Calculated properties

[r²SCAN+rVV10] CrP2Se6 in No. 146, calculated at 300 K (remark: metallic, and in good metals electrons carry most of the heat; the lattice part leaves out scattering by electrons, so may be too high): lattice thermal conductivity (a) = 4.5 W/(m K), lattice thermal conductivity (b) = 4.5 W/(m K), lattice thermal conductivity (c) = 0.92 W/(m K)
[r²SCAN] CuAu-ordered Ga0.5Al0.5As in No. 115, calculated at 600 K: lattice thermal conductivity (a) = 20 W/(m K), lattice thermal conductivity (b) = 20 W/(m K), lattice thermal conductivity (c) = 17 W/(m K)
[r²SCAN] CaZrV2O8 in No. 119, calculated at 600 K: lattice thermal conductivity = 3.1 W/(m K), isotopically pure lattice thermal conductivity = 3.1 W/(m K), lattice thermal conductivity in 100 nm grains = 2.9 W/(m K), lattice thermal diffusivity = 1.0 mm²/s, isochoric heat capacity = 2.98 MJ/(m³ K), heat capacity weighted anharmonic linewidth percent of frequency = 5.8
[r²SCAN+U] Ca4NiO6 in No. 167, calculated at 600 K: lattice thermal conductivity (a) = 2.6 W/(m K), lattice thermal conductivity (b) = 2.6 W/(m K), lattice thermal conductivity (c) = 3.4 W/(m K)
[r²SCAN] tetragonal LaFeAsO, calculated at 600 K: lattice thermal conductivity (a) = 6.5 W/(m K), lattice thermal conductivity (b) = 6.5 W/(m K), lattice thermal conductivity (c) = 2.7 W/(m K)
[r²SCAN+rVV10] LiCaBi in No. 62, calculated at 600 K: lattice thermal conductivity (a) = 1.7 W/(m K), lattice thermal conductivity (b) = 1.6 W/(m K), lattice thermal conductivity (c) = 1.2 W/(m K)
[r²SCAN+rVV10] As2Te5 in No. 12, calculated at 300 K (remark: metallic, and in good metals electrons carry most of the heat; the lattice part leaves out scattering by electrons, so may be too high): lattice thermal conductivity (a) = 0.79 W/(m K), lattice thermal conductivity (b) = 2.9 W/(m K), lattice thermal conductivity (c) = 0.71 W/(m K)
[r²SCAN+rVV10] cubic Ca3PCl3, calculated at 300 K: lattice thermal conductivity = 4.6 W/(m K), isotopically pure lattice thermal conductivity = 4.7 W/(m K), lattice thermal conductivity in 100 nm grains = 3.2 W/(m K), lattice thermal diffusivity = 3.1 mm²/s, isochoric heat capacity = 1.50 MJ/(m³ K), heat capacity weighted anharmonic linewidth percent of frequency = 2.2
[r²SCAN] Ti(AsO4)F in No. 15, calculated at 300 K: lattice thermal conductivity = 5.7 W/(m K), isotopically pure lattice thermal conductivity = 5.7 W/(m K), lattice thermal conductivity in 100 nm grains = 4.4 W/(m K), lattice thermal diffusivity = 2.4 mm²/s, isochoric heat capacity = 2.36 MJ/(m³ K), heat capacity weighted anharmonic linewidth percent of frequency = 2.4
[r²SCAN] gamma-Y2Si2O7 in P21/c, at 300 K: lattice thermal conductivity = 5.8 W/(m K), isotopically pure lattice thermal conductivity = 5.8 W/(m K), lattice thermal conductivity in 100 nm grains = 4.0 W/(m K), lattice thermal diffusivity = 2.6 mm²/s, isochoric heat capacity = 2.20 MJ/(m³ K), heat capacity weighted anharmonic linewidth percent of frequency = 1.8 [measured: Y2Si2O7 (C2/m): thermal conductivity = 5.4 W/(m K) (295 K)]
[r²SCAN] Th2N2Te in No. 139, calculated at 600 K: lattice thermal conductivity (a) = 6.7 W/(m K), lattice thermal conductivity (b) = 6.7 W/(m K), lattice thermal conductivity (c) = 1.4 W/(m K)
[r²SCAN+rVV10] TaS3 in No. 11, calculated at 600 K: lattice thermal conductivity = 3.1 W/(m K), isotopically pure lattice thermal conductivity = 3.1 W/(m K), lattice thermal conductivity in 100 nm grains = 2.0 W/(m K), lattice thermal diffusivity = 1.5 mm²/s, isochoric heat capacity = 2.14 MJ/(m³ K), heat capacity weighted anharmonic linewidth percent of frequency = 5.5
[r²SCAN] NaBeSb in P63/mmc, at 600 K: lattice thermal conductivity (a) = 3.9 W/(m K), lattice thermal conductivity (b) = 3.9 W/(m K), lattice thermal conductivity (c) = 0.64 W/(m K)
[r²SCAN] HfS2 in No. 11, calculated at 600 K: lattice thermal conductivity = 4.2 W/(m K), isotopically pure lattice thermal conductivity = 4.3 W/(m K), lattice thermal conductivity in 100 nm grains = 3.0 W/(m K), lattice thermal diffusivity = 2.1 mm²/s, isochoric heat capacity = 2.01 MJ/(m³ K), heat capacity weighted anharmonic linewidth percent of frequency = 2.7
[r²SCAN+U] h-LiMnBO3, calculated at 300 K: lattice thermal conductivity = 9.9 W/(m K), isotopically pure lattice thermal conductivity = 10 W/(m K), lattice thermal conductivity in 100 nm grains = 6.8 W/(m K), lattice thermal diffusivity = 3.7 mm²/s, isochoric heat capacity = 2.72 MJ/(m³ K), heat capacity weighted anharmonic linewidth percent of frequency = 2.2
[r²SCAN] SmOF in No. 166, calculated at 600 K: lattice thermal conductivity (a) = 4.2 W/(m K), lattice thermal conductivity (b) = 4.2 W/(m K), lattice thermal conductivity (c) = 2.8 W/(m K)